Calculated properties

According to SevenNet-l3i5 (machine-learned potential), Lu2InSn3O6 [C2/m] (-1% biaxial strain in the (010) plane) has a lowest optical phonon at the zone centre (negative if imaginary) of 46.70 cm⁻¹.
According to HISS+SOC, InV4C2Sb [P-6m2, no. 187] has a calculated band gap of 0.00 eV.
At the HISS level, Ni4PdCo [Cmmm, no. 65] (+2.25% (001) biaxial strain, out-of-plane dimension fixed) (remark: doubtful: it relaxed to a cell whose proportions differ from the given one's by over 8%) shows a density of states within about 0.2 eV of the Fermi level of 0.289 states/eV per atom, a spin polarisation near the Fermi level of -29.65 %, a largest spin moment on one atom of 2.161 μB, an energy relative to the unstrained cell of 47.78 meV/atom and a mean in-plane stress, positive in tension of 3.898 GPa.
At the AM05 level, La4NiAl3 [Pmm2] shows a density of states within about 0.2 eV of the Fermi level of 1.091 states/eV per atom.
According to AM05, CsH2N [P21/m, no. 11] (remark: without LO-TO splitting) has a top optical phonon of 3345 cm⁻¹.
At the r2SCAN meta-GGA level, Zn3AuPd2 [P4/mmm, no. 123] shows a lattice constant a of 2.950 Å, a lattice constant c of 10.01 Å, a density of 11.55 g/cm³, a mean distance to the nearest neighbour of 2.652 Å, a shortest distance from Au to its first shell of neighbours of 2.749 Å and a longest distance from Au to its first shell of neighbours of 2.950 Å.
According to HSE06 hybrid DFT, MgSr2BaSi2O8 [P-3m1, no. 164] has a lowest optical phonon at the zone centre (negative if imaginary) of 64.25 cm⁻¹.
According to r2SCAN meta-GGA, InAsS [P21/m, no. 11] has a lattice constant a of 4.026 Å, a lattice constant b of 3.882 Å, a lattice constant c of 8.517 Å, a density of 5.553 g/cm³, a mean distance to the nearest neighbour of 2.534 Å and a β of the conventional cell of 94.77 °.
At the DFT (PBEsol) level, MoCs2Br6 [Fm-3m, no. 225] shows a volume of 33.1 Å³ per atom.
At the r2SCAN meta-GGA level, Ca4AsSe2Cl [I4/mmm, no. 139] shows a volume of 26.2 Å³ per atom.
At the DFT (PBEsol) level, Nb6CN2 [P312, no. 149] shows a volume of 13.3 Å³ per atom.
According to r2SCAN+D3(BJ), CdCuVO4 [Cm] (remark: doubtful: it includes the strain energy of another functional's geometry) has an energy of formation of -1.61 eV per atom.
At the r2SCAN meta-GGA level, Al3BP3As [Pmm2] (remark: doubtful) shows a static permittivity of 10.3.
According to HSE06 hybrid DFT, LiN3 (lithium azide) [C2/m, no. 12] has a calculated band gap of 5.03 eV.
According to HSE06 hybrid DFT, Cd6S5Se [P31m] has a calculated band gap of 2.05 eV.
According to HSE06 hybrid DFT, Al4Au5PtCa2 [Cmmm, no. 65] (remark: doubtful: the cell and its end members may not have kept one structure) has an energy of mixing from CaPt3Al2 and CaAu3Al2 in the P6/mmm structure of 7.963 meV/atom.
According to DFT (PBEsol), Al3P2Sb [I-4m2, no. 119] (uniaxially strained by +1% along [001]) (remark: without LO-TO splitting) has a top optical phonon of 411 cm⁻¹.
At the SOGGA level, Nb6CN5 [P-6m2, no. 187] shows a volume of 10.7 Å³ per atom.
At the DFT (PBEsol) level, GaAlZn4La6 [I4/mmm, no. 139] (remark: without LO-TO splitting) shows a top optical phonon of 216 cm⁻¹.
At the HSE06 hybrid DFT level, SrCd2S3 [Immm, no. 71] (remark: without LO-TO splitting) shows a top optical phonon of 273 cm⁻¹.
At the DFT (PBEsol) level, AlIn3PAs3 [R3m, no. 160] (uniaxially strained by -3% along [1-100]) (remark: without LO-TO splitting) shows a top optical phonon of 358 cm⁻¹.
At the TM level, ZnMoO4 [I41/a] (at 12 GPa) shows a volume of 10.0 Å³ per atom. As measured, ZnMoO4 (P-1) at ambient pressure has a volume of 14.27 Å³/atom (diffraction).
At the DFT (PBEsol) level, CsIS2O [Cm, no. 8] (remark: doubtful) shows a mean electronic relative permittivity of 6.845 and a long-wavelength refractive index (mean over directions) of 2.616.
At the DFT (PBEsol) level, YTaO4 (yttrium tantalate) [Cmc21, no. 36] (remark: doubtful) shows a mean electron mass of 1.63 electron masses.